crystal  symmetry  case  experimental value  functional  remark  result
Ga<sub>5</sub>InP<sub>6</sub>  P3m1, trigonal  -  -  LDA  -  hole mass (harmonic mean over directions) 0.267 m_e
PZr  Fm-3m, cubic  under 7.5 GPa pressure  -  optB88-vdW  -  density of states within about 0.2 eV of the Fermi level 0.443 states/eV per atom; mean Fermi velocity 8.118 10⁵ m/s
Bi<sub>4</sub>Ca<sub>2</sub>FeMo  P-4m2, tetragonal  under 3 GPa pressure  -  PBE  -  change in volume -5.534 %
H<sub>3</sub>KMn  Pm-3m, cubic  -  -  PBEsol  doubtful  density of states within about 0.2 eV of the Fermi level 0.433 states/eV per atom; spin polarisation near the Fermi level -67.56 %
CuNi<sub>3</sub>  P-6m2, hexagonal  -  -  r2SCAN  -  density of states within about 0.2 eV of the Fermi level 1.080 states/eV per atom; mean Fermi velocity 2.687 10⁵ m/s; spin polarisation near the Fermi level -71.31 %; largest spin moment on one atom 0.744 μB
CoFeNi<sub>5</sub>Pt  P4/mmm, tetragonal  -  -  EAM (force field)  -  lowest optical phonon at the zone centre (negative if imaginary) 116.5 cm⁻¹
CTi  P6<sub>3</sub>mc, hexagonal  -  CTi (Fm-3m): volume 10.13 Å³/atom (diffraction)  GFN1-xTB (tight binding)  -  volume 11 Å³/atom
B2 RuAl  Pm-3m  -  volume 13.39 Å³/atom (diffraction)  PBEsol  -  volume 13 Å³/atom